Computed values

compound & space group & system & theory & remark & ΔHf [eV per atom] & experimental value \\
\hline
MnFeCoNi & Pmmm & 2 + 2 superlattice & PBEsol & doubtful: it includes the strain energy of another functional's geometry & 0.10 & - \\
Ge1 S2 Se2 Zn2 & Fmm2, No. 42 & superlattice with 1/1 periodicity & LDA & - & -0.57 & - \\
CrNi3 & Pmmn & - & AM05 & not the ground state; doubtful & -0.03 & - \\
S1 Sb2 Se1 Te1 & - & atomically thin sheet & PBE+D3 & doubtful: it includes the strain energy of another functional's geometry & -0.16 & - \\
Mg2ZnCdTe4 & P-4m2 & 2 + 2 superlattice & PET-MAD-S 1.6+D3(BJ) (machine-learned potential) & - & -0.80 & - \\
TaS2 & - & sheet & rev-vdW-DF2 & doubtful: it includes the strain energy of another functional's geometry & -1.15 & - \\
NiC & Cmcm & - & MACE-MPA-0 (machine-learned potential) & - & 0.60 & - \\
S1 Se1 V1 & - & atomically thin sheet & PET-OMat-S (machine-learned potential) & doubtful: it includes the strain energy of another functional's geometry & -0.78 & - \\
ordered Mo0.5W0.5GeSi & Amm2, No. 38 & superlattice with 1/1 periodicity & LDA & - & -0.27 & - \\
BiSbSe3 & - & sheet & PBE+D4 & - & -0.26 & - \\
In3GaSe2S2 & P3m1 & - & r2SCAN+D3(BJ) & - & -0.70 & - \\
As1 Ge1 Mg1 P1 & P-4, No. 81 & superlattice with 2/2 periodicity & r²SCAN & - & -0.38 & - \\
Al1 Co2 Ti1 & P4/mmm, No. 123 & - & PBE & - & -0.55 & Al1 Co2 Ti1 (Fm-3m): formation enthalpy = -220 kJ/mol (powder, 298 K, high-temperature direct synthesis calorimetry) \\
Ag1 Cu1 Pd1 Sn1 & Pm, No. 6 & superlattice with 1/1 periodicity & r²SCAN & doubtful: it includes the strain energy of another functional's geometry & -0.15 & - \\
ordered ZrTa0.5Nb0.5N2 & Cm, No. 8 & superlattice with 1/1 periodicity & PET-OMAD-S (machine-learned potential) & - & -1.64 & - \\
Ge1 La1 Pt1 & I41md, No. 109 & - & PET-OMat-S (machine-learned potential) & - & -1.09 & - \\